Q: What does PBEsol give for a (100) film of BaMg2Ge2 (about 9 Å thick, with Al for the outermost Mg)?
A: The mean nearest-neighbour distance is 2.756 Å, the thickness between the outermost atoms is 6.904 Å and the d$_{NN}$ between a substituted site and the rest of the film is 2.571 Å.

Q: What does r²SCAN give for tetragonal calcium zinc germanide Ca$_5$Zn$_4$Ge (110) in #123 (10.1 Å thick layer)?
A: The mean nearest-neighbour distance is 3.011 Å, the slab thickness between the outermost nuclei is 8.143 Å and the min. internuclear distance is 2.968 Å.

Task: estimate the r²SCAN result for orthorhombic As$_2$Se$_3$ in #62.
Answer: mean atomic volume 26.3 Å³ per atom
In the lab, As2Se3 (P21/c) shows a volume of 25.62 Å³/atom (diffraction).

Task: estimate the rSCAN result for monoclinic cadmium zinc mercury sulfide Cd$_4$ZnHgS$_6$ in #8 (remark: doubtful: it includes the strain energy of another functional's geometry).
Answer: enthalpy of mixing ΔH$_{mix}$ from the Imm2 end members Cd$_2$HgS$_3$ and Cd$_2$ZnS$_3$ 2.11 meV per atom

Q: What does r²SCAN give for triclinic BaAsP$_2$ in #2?
A: The enthalpy of formation is -0.80 eV atom⁻¹.

Task: estimate the r²SCAN result for the point defect Se$_\text{Br}$ (2-fold site) in rhombohedral cesium bromide CsBr$_3$ in #166 (1 of 24 replaced).
Answer: unit-cell parameter a 6.515 Å, cell length c 12.44 Å, ⟨d⟩ from the doped site to its 2 NNs 2.555 Å and volume change per atom -0.138 %

Q: What does r²SCAN give for tetragonal Ti$_2$Ni intermetallic in #140?
A: The unit-cell parameter a is 5.998 Å and the cell length c is 4.902 Å.

Task: estimate the r²SCAN result for NiAs-type NbS (11$\bar{2}$0) (6.5 Å thick layer).
Answer: surface energy per unit area 1.02 J/m²

Task: estimate the HSE06 result for tetragonal Sc$_4$CdGa$_{11}$ intermetallic in #123 (middle dopant–dopant configuration).
Answer: electronic density of states near the Fermi level (within about 0.4 eV) 0.287 states/eV per atom

Task: estimate the r²SCAN result for the (11$\bar{2}$0) surface plane of rhombohedral NiAg$_2$Cu$_4$ intermetallic in #160 (4.0 Å thick layer).
Answer: work function φ 4.34 eV

Task: estimate the r²SCAN result for the point defect Na$_\text{Sr}$ in orthorhombic strontium scandium titanium oxide SrSc$_2$TiO$_6$ in #31 (1 of 4 replaced).
Answer: net μ$_{spin}$ per cell 1 μB and maximum local spin moment 0.591 μB

Task: estimate the HSE06+D3 result for Hf4ZrS5Se5 in Cm.
Answer: calculated lowest direct band-gap energy E$_{dir}$ 1.469 eV

Task: estimate the PBEsol result for half-Heusler MgCuSb.
Answer: mean atomic volume 19.5 Å³ per atom
Measurements on MgCuSb (F-43m) find a volume of 19.55 Å³/atom (diffraction).

Task: estimate the MS-PBEl result for tetragonal ordered Cd$_{0.4}$Zn$_{0.6}$Se in #119.
Answer: calculated largest spacing between adjacent energy levels near the Fermi level 1.220 eV and calculated HOMO-LUMO energy gap ΔE$_{HL}$ 1.220 eV

Task: estimate the LDA result for the point defect Ge$_\text{Ni}$ in L12 MnNi$_3$ in #221 (1 of 24 replaced).
Answer: electronic density of states near the Fermi level (within about 0.4 eV) 1.153 states/eV per atom, degree of spin polarisation around E$_F$ 25.64 % and maximum local spin moment 3.019 μB

Task: estimate the HSE06 result for the neutral point defect V$_\text{Hf}$ (site 1 of 2) in monoclinic Hf$_3$Zr$_2$CN$_4$ in #12 (pure-element reservoirs, 30-atom supercell) (remark: doubtful: it includes the strain energy of another functional's geometry).
Answer: ΔE$_f$ 2.46 eV